DFT results

Crystal  Symmetry  Case  Method  Result  experiment
tetragonal Y-Ru-Pt compound Y3Ru2Pt  P4/mmm  -  PBEsol  phonon-limited resistivity at 300 K 7.1 μΩ cm  -
tetragonal cesium potassium sodium sulfide CsKNa2S2  P4mm  -  PET-OMAD-S+D3(BJ) (machine-learned potential)  volume 25.9 Å³/atom  -
tetragonal La-Co-Cd compound LaCoCd5  P4/mmm  cell parameters taken from LaCoIn5  PBEsol+SOC  density of states within about 0.2 eV of the Fermi level 1.007 states/eV per atom; largest spin moment on one atom 1.080 μB; largest orbital moment on one atom, in size 0.109 μB  -
tetragonal NaHgSbO4  I-4  -  PBEsol  lowest optical phonon at the zone centre (negative if imaginary) -42.39 cm⁻¹  -
trigonal magnesium cadmium zinc sulfide MgCdZn2S4  P3m1  -  PBEsol  volume 21.4 Å³/atom  -
monoclinic strontium phosphide SrP4  P21/c  -  r2SCAN  lowest optical phonon at the zone centre (negative if imaginary) 42.17 cm⁻¹; mean lattice thermal conductivity at 300 K 2.469 W/(m K); mean lattice thermal conductivity at 300 K with a single isotope of each element 2.472 W/(m K)  -
Cd5SSe4  I-4  -  HSE06  calculated band gap 1.58 eV  -
trigonal B3N2As  P3m1  under 4 GPa  LAK  density of states within about 0.2 eV of the Fermi level 0.057 states/eV per atom  -
Ga4AlN4As  I-4m2  -  r2SCAN  volume 13.0 Å³/atom  -
rhombohedral NiO (nickelous oxide)  R-3m  -  HSE06  volume 9.1 Å³/atom  NiO (Fm-3m): volume = 9.11 Å³/atom (diffraction)
monoclinic Sn2HfSiO8  C2/m  -  r2SCAN  density 7.197 g/cm³; mean distance to the nearest neighbour 1.902 Å; lattice constant a 9.122 Å; lattice constant b 6.186 Å; lattice constant c 4.678 Å; β of the conventional cell 90.51 °  -
rhombohedral niobium nitride Nb3N2  R-3c  -  PBEsol+DMFT  largest lasting moment of a d shell in the paramagnet 0.060 μB; largest instantaneous moment of a d shell 1.646 μB; mass enhancement of the quasiparticles 1.093  -